r2SCAN+SOC predicts that Cd4K2Cs2AsP3 [Cm] (P = 2 GPa) has a theoretical lowest direct bandgap of 0.671 eV. TASK predicts that beta-cristobalite-type GeO2 [I-42d] has a theoretical lowest direct bandgap of 6.005 eV. In experiments on GeO2 (rutile, P42/mnm), the band gap is 4.68 eV (10 K, optical absorption). LDA gives ordered Si0.4375Ge0.5625 [P3m1] (+1.6% uniaxial strain parallel to [0001]) (remark: doubtful: the gap is so narrow that the bands may be crossed or inverted) a theoretical lowest direct bandgap of 0.467 eV. r2SCANh predicts that rhombohedral BaTiO3 [R3m] (+1.6% biaxial strain in the (0001) plane) has a theoretical lowest direct bandgap of 4.255 eV. In experiments on unstrained BaTiO3 (tetragonal, P4mm), the smallest direct gap is 3.05 eV (single crystal, 298 K, from k^2 extrapolation, optical absorption edge). GLLB-SC gives BeZnSe2 [R3m] (+3% uniaxial strain along [0001], other dimensions held) a theoretical lowest direct bandgap of 3.285 eV. DD-RSH-CAM gives K2GaH5 [P4/mmm] a theoretical lowest direct bandgap of 3.902 eV. BEEF-vdW gives ZnPbSe2 [Cm] (using the CdZnSe2 cell parameters) a theoretical lowest direct bandgap of 1.393 eV. QSGW predicts that Na3TeF [Pm-3m] (P = 4 GPa) has a theoretical lowest direct bandgap of 5.698 eV. DSH predicts that PNO [Cc] ((001) biaxial strain, ε = +1%) has a theoretical lowest direct bandgap of 9.041 eV. HSE06 gives In2AlN3 [P-3m1] (at 6 GPa) a theoretical lowest direct bandgap of 2.539 eV. HSE06 predicts that Cu2ZnGeSe4 [I-4] has a theoretical lowest direct bandgap of 1.159 eV and a reciprocal of the direction-averaged inverse hole effective mass of 0.278 m0. In the lab, Cu2ZnGeSe4 (I-4) shows a band gap of 1.38 eV (powder, diffuse reflectance). SCAN gives Au4RbKCs2Se4 [Imm2] (-1% uniaxial strain parallel to [100]) a theoretical lowest direct bandgap of 2.271 eV.